Calculated properties

alpha-VSr$_2$O$_4$
functional: mBEEF
density of states within about 0.2 eV of the Fermi level: 0.281 states/eV per atom
spin polarisation near the Fermi level: 99.64 %
largest spin moment on one atom: 1.052 μB

TiMoCu6 (P4/mmm)
functional: HSE06
density of states within about 0.2 eV of the Fermi level: 0.408 states/eV per atom

GaMg$_2$Zr (I4/mmm), cell parameters taken from ZrIn$_2$Ga
functional: LDA
density of states within about 0.2 eV of the Fermi level: 1.022 states/eV per atom
mean Fermi velocity: 3.313 10⁵ m/s

Ta3Ga (P4/mmm)
functional: HSE06
density of states within about 0.2 eV of the Fermi level: 0.436 states/eV per atom

1T-TaS2 (P-3m1), +1.2% biaxial strain in the (0001) plane
functional: LDA (VWN)+SOC
density of states within about 0.2 eV of the Fermi level: 0.585 states/eV per atom
mean Fermi velocity: 4.686 10⁵ m/s

Nb4Ge3Sn (Pm)
functional: r2SCAN+SOC
density of states within about 0.2 eV of the Fermi level: 0.613 states/eV per atom

PtSrAs$_2$ (P2/m)
functional: HISS
density of states within about 0.2 eV of the Fermi level: 0.070 states/eV per atom
shear modulus (Hill average): 33.44 GPa
Young's modulus (Hill average): 85.85 GPa
Poisson's ratio (Hill average): 0.284
longitudinal speed of sound in a polycrystal: 3.811 km/s
transverse speed of sound in a polycrystal: 2.094 km/s

Cu$_2$TiCaGe (I-4m2)
functional: HISS
density of states within about 0.2 eV of the Fermi level: 0.285 states/eV per atom

Sc$_2$SiSe (P4/mmm)
functional: r²SCAN
density of states within about 0.2 eV of the Fermi level: 0.215 states/eV per atom
mean Fermi velocity: 4.940 10⁵ m/s
Drude plasma energy (mean over directions): 2.966 eV
Drude plasma energy (in the basal plane): 2.872 eV
Drude plasma energy (along c): 3.144 eV
resistivity times mean free path, ρλ (mean over directions): 33.24 10⁻¹⁶ Ω m²

CoNbTa (Fmmm)
functional: r2SCAN+rVV10
density of states within about 0.2 eV of the Fermi level: 0.822 states/eV per atom

LuNi4Sn (F-43m)
functional: GGA-PBEsol
density of states within about 0.2 eV of the Fermi level: 0.846 states/eV per atom
Drude plasma energy (mean over directions): 2.873 eV
resistivity times mean free path, ρλ (mean over directions): 17.13 10⁻¹⁶ Ω m²

Hf3Ru3BP2 (P-62m)
functional: r2SCAN+SOC
density of states within about 0.2 eV of the Fermi level: 0.380 states/eV per atom

Au3InSb2 (I4/mmm)
functional: LDA
density of states within about 0.2 eV of the Fermi level: 0.416 states/eV per atom

NbTaSc$_6$O$_2$ (Fm-3m)
functional: LDA
density of states within about 0.2 eV of the Fermi level: 1.100 states/eV per atom

Rh$_2$BaGeAs (I4mm), (001)-plane biaxial strain: -1.5%
functional: HSE06
density of states within about 0.2 eV of the Fermi level: 0.315 states/eV per atom
energy relative to the unstrained cell: 5.141 meV/atom
mean in-plane stress, positive in tension: -2.735 GPa

MnPd2Sn (Fm-3m)
functional: LDA
density of states within about 0.2 eV of the Fermi level: 0.518 states/eV per atom
mean Fermi velocity: 5.771 10⁵ m/s
spin polarisation near the Fermi level: -22.69 %
largest spin moment on one atom: 3.781 μB
experiment: ordered moment 4.23 μB (for Mn, magnetic and neutron diffraction study)

NbB$_4$ (P6$_3$/mmc)
functional: GGA-PBEsol
density of states within about 0.2 eV of the Fermi level: 0.294 states/eV per atom

CaLaIn4 (Imm2), -1% uniaxial strain along [100]
functional: r2SCAN+D3(BJ)-ATM
density of states within about 0.2 eV of the Fermi level: 0.497 states/eV per atom
energy relative to the unstrained cell: 0.646 meV/atom
uniaxial stress, positive in tension: -0.771 GPa

PtSrP$_2$ (P2/m)
functional: r²SCAN
density of states within about 0.2 eV of the Fermi level: 0.085 states/eV per atom
shear modulus (Hill average): 40.98 GPa
Young's modulus (Hill average): 104.8 GPa
Poisson's ratio (Hill average): 0.279
longitudinal speed of sound in a polycrystal: 4.503 km/s
transverse speed of sound in a polycrystal: 2.494 km/s

AuV$_8$ (I4/mmm), (001)-plane biaxial strain: +2%
functional: r²SCAN
density of states within about 0.2 eV of the Fermi level: 0.999 states/eV per atom
energy relative to the unstrained cell: 9.219 meV/atom
mean in-plane stress, positive in tension: 5.418 GPa

hexagonal SnFe$_3$, +3.6% shear deformation between [11-20] and [0001]
functional: HSE06
density of states within about 0.2 eV of the Fermi level: 0.297 states/eV per atom
spin polarisation near the Fermi level: -19.28 %
largest spin moment on one atom: 3.081 μB
energy relative to the unstrained cell: 1.655 meV/atom
shear stress: 1.248 GPa
experiment: unstrained SnFe3 (P63/mmc): ordered moment 2.27 μB (single crystal, for Fe, 2 K, SQUID saturation magnetisation per Fe)

PdRhHf$_4$ (P4/mmm)
functional: GGA-PBEsol
density of states within about 0.2 eV of the Fermi level: 0.721 states/eV per atom
shear modulus (Hill average): 59.46 GPa
Young's modulus (Hill average): 158.0 GPa
elastic constant C11: 224.2 GPa
elastic constant C12: 124.0 GPa
elastic constant C13: 127.5 GPa

PdLaSi (I4$_1$md)
functional: HSEsol
density of states within about 0.2 eV of the Fermi level: 0.447 states/eV per atom

TlAu$_5$ (Cmmm)
functional: r²SCAN
density of states within about 0.2 eV of the Fermi level: 0.285 states/eV per atom

HfCo$_2$Si$_2$ (I4/mmm), (100)-plane biaxial strain: +3%
functional: BLYP
density of states within about 0.2 eV of the Fermi level: 0.572 states/eV per atom
energy relative to the unstrained cell: 21.59 meV/atom
mean in-plane stress, positive in tension: 7.968 GPa

RhAu$_7$ (Fm-3m), cell parameters taken from Ir$_7$Rh
functional: r²SCAN
density of states within about 0.2 eV of the Fermi level: 0.411 states/eV per atom

GaRh$_2$BaAs (I4mm), +1% (100) biaxial strain, out-of-plane dimension fixed
functional: MS-PBEl
density of states within about 0.2 eV of the Fermi level: 0.263 states/eV per atom

Zr$_2$HfYN (P4/mmm), cell parameters taken from ScHfZr$_2$N
functional: HSE06
density of states within about 0.2 eV of the Fermi level: 0.756 states/eV per atom

SiB (R3m), cell parameters taken from AlB
functional: GGA-PBEsol
density of states within about 0.2 eV of the Fermi level: 0.262 states/eV per atom
mean Fermi velocity: 12.69 10⁵ m/s
Drude plasma energy (mean over directions): 10.54 eV
Drude plasma energy (in the basal plane): 10.24 eV
Drude plasma energy (along c): 11.11 eV
resistivity times mean free path, ρλ (mean over directions): 6.133 10⁻¹⁶ Ω m²

WV$_4$ (R-3m), P = 12 GPa
functional: rev-vdW-DF2
density of states within about 0.2 eV of the Fermi level: 1.340 states/eV per atom

Cu$_3$Au (Pmm2), cell parameters taken from AuAg$_3$
functional: HSE06
density of states within about 0.2 eV of the Fermi level: 0.239 states/eV per atom
mean Fermi velocity: 11.81 10⁵ m/s

Mo$_3$ZrC$_2$N$_2$ (Pmmm)
functional: HSE06
density of states within about 0.2 eV of the Fermi level: 0.514 states/eV per atom